GFN1-xTB (tight binding) run on cubic GaN finished: relative energy vs. the wurtzite polymorph = -10.86 meV per atom
GGA-PBEsol run on zinc-blende CdSe in F-43m finished: bulk modulus B = 52 GPa [measured: CdSe (P63mc): bulk modulus 53.2 GPa (ultrasonics)]
LDA run on PdPtSi2 in Pmn2_1, -3% uniaxial strain along [100] finished: DOS within ~0.2 eV of E_F = 0.285 states/eV per atom
GGA-PBE run on Cr3SnO in P-4m2 finished: DOS within ~0.4 eV of E_F = 0.801 states/eV per atom, highest spin moment of any atom = 2.721 μ_B
GGA-PBE run on SnO2 in I-4 finished: mass density = 3.428 g/cm^3, mean NN distance = 1.959 angstrom, unit-cell edge length a = 10.05 angstrom, lattice constant c = 5.786 angstrom, Sn-site bond length averaged over the 4 nearest neighbours = 1.961 angstrom [measured: SnO2 (tetragonal, P42/mnm): density 6950 kg/m³ (293 K)]
GFN1-xTB (tight binding) run on ZrS2 in P2_1/c, +2.4% biaxial strain in the (001) plane finished: calculated E_gap = 0.8 eV [measured: unstrained ZrS2 (1T, P-3m1): band gap 1.7 eV]
EAM (force field) run on TaMo in Pm-3m, +1% biaxial strain in the (111) plane finished: cell volume per atom = 17 Å3/atom
Stillinger-Weber (force field) run on HgCd2Te3 in I-4m2, -1.6% biaxial strain in the (001) plane finished: E_strained − E_unstrained = 3.227 meV per atom, average of the two in-plane principal stresses (tension taken as positive) = -0.966 GPa
PET-OMat-S (machine-learned potential) run on TiF3 in Pm-3m finished: cell volume per atom = 15 Å3/atom [measured: TiF3 (R-3c): volume 14.53 Å³/atom (diffraction)]
GGA-PBEsol run on Pb3CdTe4 in I4/mmm finished: DOS within ~0.4 eV of E_F = 0.261 states/eV per atom, total-energy difference E − E(ordered P4/mmm) = -2.409 meV per atom
GGA-PBE run on wurtzite LiCl finished: static dielectric constant ε_0 = 5 [measured: LiCl (Fm-3m): static permittivity 11.05 (static)]
rev-vdW-DF2 run on SnMo2WTe8 in Pm, at 4 GPa finished: calculated E_gap = 0.0 eV
GGA-PBEsol run on SnSc2La2Si in I4mm, +1% biaxial strain in the (001) plane finished: unit-cell edge length a = 4.442 angstrom, lattice constant c = 16.20 angstrom, mass density = 5.345 g/cm^3, mean NN distance = 3.021 angstrom, d_min(Sn–first shell) = 3.053 angstrom, largest Sn–ligand distance in the first coordination shell = 3.351 angstrom
HSE06@PBE run on SiGe5N8 in R-3m, +2.25% shear strain between [11-20] and [1-100] finished: calculated direct gap E_g,dir = 3.231 eV
GGA-PBE run on Ta2Hf3Se8Te2 in P3m1 finished: DOS within ~0.4 eV of E_F = 0.373 states/eV per atom
GGA-PBE run on GeBi2Te4, two-dimensional (2D) nanosheet finished: average in-plane Young's modulus Y_2D = 76.77 N/m